{"formula": "antifluorite dipotassium monosulfide(111) surface", "case": "slab thickness = 16.6 Å", "xc": "HSE06@PBE", "theoretical minimum direct band gap [eV]": 3.225}
{"formula": "HgMg2Se3", "sg": "Imm2", "xc": "HSE06@PBE", "theoretical electronic band gap [eV]": 2.09}
{"formula": "C₄Nb₃Zr", "sg": "R-3m", "case": "P-for-C substitution (next to 6 Nb), site fraction 1/16", "xc": "PBEsol", "substitution energy [eV]": 0.94}
{"formula": "MnP-type PdSi", "sg": "Pnma", "case": "Sb substituting for Si, 1 in 16", "xc": "LDA", "DOS within ~0.4 eV of EF [states/eV per atom]": 0.302}
{"formula": "GaAlSb2", "sg": "Cm", "xc": "PBE", "V/N [Å³ per atom]": 23.9}
{"formula": "8H-carborundum", "case": "P-for-C substitution (site 2 of 4), 12.5% P-doped", "xc": "rSCAN", "remark": "doubtful", "cell spin magnetic moment [μ_B]": 0.205, "largest atomic spin magnetic moment [μ_B]": 0.014}
{"formula": "AsSSb₃Se₃Te₂", "sg": "Cm", "case": "Ge-for-Sb substitution (next to 2 S, 2 Se and 1 Te), site fraction 1/9", "xc": "r²SCAN", "remark": "doubtful: it includes the strain energy of another functional's geometry", "substitution energy [eV]": 0.50}
{"formula": "D03 Fe3Ga", "sg": "Fm-3m", "case": "(110) surface, 8.0 Å film", "xc": "LDA", "work function [eV]": 5.05}
{"formula": "ε-Cu₃Sn", "sg": "Pmmn", "xc": "r2SCAN+rVV10", "DOS within ~0.2 eV of EF [states/eV per atom]": 0.255}
{"formula": "AgCo₂Cu(110) surface", "sg": "P4mm", "case": "slab thickness = 3.8 Å", "xc": "PBE", "DOS within ~0.2 eV of EF [states/eV per atom]": 0.931, "spin polarisation near the Fermi level [%]": -66.62, "largest atomic spin magnetic moment [μ_B]": 1.902}
{"formula": "D03 Fe₃Ni", "xc": "PBEsol", "cell parameter a [Å]": 5.620}
{"formula": "BCo₃NiY", "sg": "P6/mmm", "xc": "TPSS", "DOS within ~0.4 eV of EF [states/eV per atom]": 1.084}
{"formula": "ordered Sc₀.₁₂₅Ga₀.₅Al₀.₃₇₅N", "sg": "Pm", "xc": "r²SCAN", "cell parameter a [Å]": 5.526, "unit-cell parameter b [Å]": 3.193, "cell length c [Å]": 10.34}
{"formula": "GePb", "sg": "F-43m", "xc": "LDA", "DOS within ~0.4 eV of EF [states/eV per atom]": 0.125}
{"formula": "HfS₄V", "sg": "P2/c", "xc": "PBE+D3(BJ)", "V/N [Å³ per atom]": 18.9}
{"formula": "ordered In₀.₄Ga₀.₄Al₀.₂P", "sg": "Cm", "case": "neutral P monovacancy (next to 2 Ga and 2 In), 30-atom cell, chemical potentials of the pure elements", "xc": "PBE+D3", "remark": "doubtful: it includes the strain energy of another functional's geometry", "energy of formation [eV]": 2.50}
{"formula": "CGe₃(11-20) surface", "sg": "R3m", "case": "slab thickness = 3.7 Å", "xc": "PBE", "surface energy γ [J/m2]": 0.41}
{"formula": "B1 yttrium monoarsenide", "xc": "AM05", "DOS within ~0.4 eV of EF [states/eV per atom]": 0.120}
{"formula": "Al₆SSe₂Te₃", "case": "atomically thin sheet", "xc": "WC", "formation energy from the elements [eV per atom]": -0.49}
{"formula": "δ′-dititanium nitride(001) surface", "case": "slab thickness = 6.6 Å", "xc": "optB86b-vdW", "work function [eV]": 3.74}
{"formula": "Co₃Fe₂Ni₃", "sg": "P-4m2", "case": "Pd-for-Ni substitution (next to 4 Co, 4 Fe and 4 Ni), 16.7% Pd-doped", "xc": "PBEsol", "cell parameter a [Å]": 3.556, "cell length c [Å]": 6.902, "mean dopant-site bond length (CN = 12) [Å]": 2.525, "relative change in volume per atom [%]": 3.141}
{"formula": "C₃Hf₂Ta", "sg": "I4/mmm", "xc": "PBEsol", "remark": "doubtful: it includes the strain energy of another functional's geometry", "formation energy from the elements [eV per atom]": -0.93}
{"formula": "tetragonal zirconium oxide sulfide(100) surface", "sg": "P4/nmm", "case": "slab thickness = 7.2 Å", "xc": "rSCAN", "ionisation energy [eV]": 6.19}
{"formula": "B1 lead monosulfide(110) surface", "case": "slab thickness = 6.4 Å", "xc": "r²SCAN", "remark": "doubtful: it includes the strain energy of another functional's geometry", "surface energy γ [J/m2]": 0.69}
{"formula": "Bi3SbSe2Te4", "sg": "Cm", "xc": "PBEsol", "shortest interatomic contact [Å]": 2.749}
{"formula": "ordered Sn₀.₅Ge₀.₅Te", "sg": "Cm", "case": "In-for-Sn substitution, site fraction 1/9", "xc": "optB88-vdW", "theoretical occupied-unoccupied gap [eV]": 0.000}
{"formula": "Hg₂Li₃Mg₃", "sg": "P-6m2", "case": "neutral antisite Li on the Mg sublattice, 24-atom cell, chemical potentials of the pure elements", "xc": "PBE", "remark": "doubtful: it includes the strain energy of another functional's geometry", "energy of formation [eV]": -0.20}
{"formula": "AlPb", "sg": "P4/mmm", "xc": "PBE", "remark": "doubtful", "DOS within ~0.4 eV of EF [states/eV per atom]": 0.551}
{"formula": "GeO₆Te₂", "sg": "P2₁/c", "measured": "volume 14.81 Å³/atom (293 K, diffraction)", "xc": "SevenNet-0 (machine-learned potential)", "V/N [Å³ per atom]": 15.6}
{"formula": "fluorite-type cobalt disilicide(110) surface", "sg": "Fm-3m", "case": "slab thickness = 9.4 Å", "measured": "CoSi2 (Fm-3m): work function 4.4 eV (approximate mid-value of reported values)", "xc": "rev-vdW-DF2", "work function [eV]": 5.07}
{"formula": "MoSi2-type AlAu₂", "measured": "AlAu2 (phase not stated): formation enthalpy -25 kcal/mol (298 K)", "xc": "r²SCAN", "formation energy from the elements [eV per atom]": -0.31}
{"formula": "SSeSn", "sg": "C2/m", "case": "atomically thin sheet, 3-layer-thick film", "xc": "PBE+D3", "ionisation energy [eV]": 6.14}